At the PBE level, NbO₈TiV₂ (space group Pm) shows a unit cell dimension a of 6.005 angstrom, a b-axis length of 3.889 angstrom, a unit cell dimension c of 8.898 angstrom, a density of 2.962 g/cc, an average nearest-neighbor distance of 1.861 angstrom and a cell angle beta (conventional cell) of 90.02 °.

At the LDA level, Al₂NP (space group P3m1) (under 3 GPa) shows a unit cell dimension a of 3.417 angstrom, a unit cell dimension c of 17.03 angstrom, a density of 2.863 g/cc, an average nearest-neighbor distance of 2.015 angstrom, a shortest N–neighbor distance in the first coordination shell of 1.858 angstrom and a longest N–X distance (X = first-shell neighbor) of 2.026 angstrom.

According to PBE, a two-dimensional (2D) nanosheet of AsSbSeTe₂ has a unit cell dimension a of 4.106 angstrom, a b-axis length of 7.126 angstrom, an average nearest-neighbor distance of 2.849 angstrom and a thickness excluding van der Waals radii of 6.923 angstrom.

At the PBEsol level, LiSb2 (space group Cmcm) (+1.5% biaxial strain in the (100) plane) shows a unit cell dimension a of 3.989 angstrom, a b-axis length of 16.95 angstrom, a unit cell dimension c of 4.236 angstrom, a density of 5.809 g/cc, an average nearest-neighbor distance of 2.974 angstrom and a shortest Li–neighbor distance in the first coordination shell of 2.915 angstrom.

According to PBE, DyIn₃Ni (space group Pm3̄m) has a unit cell dimension a of 6.840 angstrom.

According to PBEsol, AuBiInNi₃ (space group P3m1) has a unit cell dimension a of 4.423 angstrom, a unit cell dimension c of 5.419 angstrom, a density of 12.60 g/cc and an average nearest-neighbor distance of 2.630 angstrom.

At the PBE level, Ba2TiTaO6 (space group P4/mmm) (-0.75% biaxial strain in the (001) plane) shows a unit cell dimension a of 4.045 angstrom, a unit cell dimension c of 8.214 angstrom, a density of 7.407 g/cc, an average nearest-neighbor distance of 2.179 angstrom, a shortest Ba–neighbor distance in the first coordination shell of 2.801 angstrom and a longest Ba–X distance (X = first-shell neighbor) of 2.965 angstrom.

At the PBEsol level, Ga₂GeMgN₄ (space group Pmm2) ((001) biaxial strain, ε = -1%) shows a unit cell dimension a of 3.152 angstrom, a b-axis length of 6.419 angstrom, a unit cell dimension c of 4.559 angstrom, a density of 5.263 g/cc, an average nearest-neighbor distance of 1.881 angstrom and a shortest N–neighbor distance in the first coordination shell of 1.837 angstrom.

According to PBEsol, TiSiO4 (space group P2/c) (at 8 GPa) has a unit cell dimension a of 5.088 angstrom, a b-axis length of 5.134 angstrom, a unit cell dimension c of 5.037 angstrom, a density of 4.050 g/cc and an average nearest-neighbor distance of 1.792 angstrom.

In experiments on MnSe (P63mc), a = 4.12, c = 6.72 Å (diffraction). In experiments on MnSe (Fm-3m), the density is 5.55 g/cm³ (288 K). At the PBE level, wurtzite manganese selenide (remark: not the ground state) shows a unit cell dimension a of 4.216 angstrom, a unit cell dimension c of 6.806 angstrom, a density of 4.245 g/cc and an average nearest-neighbor distance of 2.571 angstrom.

When GaAs (P63mc) is measured, a = 3.989, c = 6.564 Å (powder). When GaAs (cubic, F-43m) is measured, the density is 5.32 g/cm³ (298 K). According to PBE, wurtzite gallium arsenide (space group P6₃mc) has a unit cell dimension a of 4.066 angstrom, a unit cell dimension c of 6.700 angstrom, a density of 5.007 g/cc, an average nearest-neighbor distance of 2.495 angstrom and a minimum distance from Ga to any other atom of 2.495 angstrom.

At the r2SCAN level, CMoNTi₃ (space group Imm2) shows a unit cell dimension a of 4.159 angstrom, a b-axis length of 4.253 angstrom, a unit cell dimension c of 8.722 angstrom, a density of 5.716 g/cc, an average nearest-neighbor distance of 2.041 angstrom and a shortest N–neighbor distance in the first coordination shell of 2.049 angstrom.